| Crystal | Space group | Case | Method | Remark | Theoretical band gap [eV] | measured |
|---|---|---|---|---|---|---|
| WVZr | Imma | biaxial ε∥ = +1.2%, (010) plane | DFT (PBE) | - | 0.00 | - |
| zincblende GaN | F-43m | - | GW (G0W0 from PBE) | - | 2.43 | band gap = 3.3 eV (cubic) |
| SiO2 | Pna21 | - | PBE0 | - | 8.17 | SiO2 (amorphous, fused silica): band gap = 8.9 eV |
| HfO2 | P42/nmc | - | GW (G0W0 from LDA) | - | 6.53 | HfO2 (monoclinic, P21/c): band gap = 5.7 eV |
| rocksalt ScN | - | [001], [110] shear strain component = +1.5% | HSE06 hybrid DFT | - | 0.88 | unstrained ScN (Fm-3m): band gap = 0.9 eV |
| cinnabar-type HgTe | - | - | HSE06@PBE | - | 0.70 | HgTe (F-43m): band gap = 0 eV (a semimetal, at an unstated temperature) |
| KGeAsCl2 | P-6m2 | under 1.5 GPa | DFT-LDA | - | 0.00 | - |
| IrPtNi2Si4 | Pm | -1% uniaxial strain along [001] | r2SCAN meta-GGA | - | 0.00 | - |
| SnPbNF | - | nanosheet, -2.4% equibiaxial in-plane strain | DFT (PBEsol) | doubtful: the gap is so narrow that the bands may be crossed or inverted | 0.08 | - |
| HfSiO4 | F-43m | - | DFT (PBE) | - | 4.79 | HfSiO4 (amorphous): band gap = 6.0 eV |
| ReAsF | P-6m2 | under 1 GPa | DFT-LDA | - | 0.00 | - |
| fluorite-type SrCl2 | Fm-3m | - | r2SCAN meta-GGA | - | 5.74 | band gap = 7.5 eV (Cl K and L2) |
| TiCuMg2 | P4/mmm | under 16 GPa | DFT-LDA | - | 0.00 | - |
| ZnCdMgO3 | P-3m1 | biaxial ε∥ = +1%, (11-20) plane | HSE06 hybrid DFT | - | 2.48 | - |
| GaAlIn3Sb5 | Cm | - | DFT (PBEsol) | - | 0.00 | - |
| Hf2ZrBa3O9 | P4/mmm | uniaxial strain ∥ [001]: -1.5% | HSE06@PBE | - | 5.21 | - |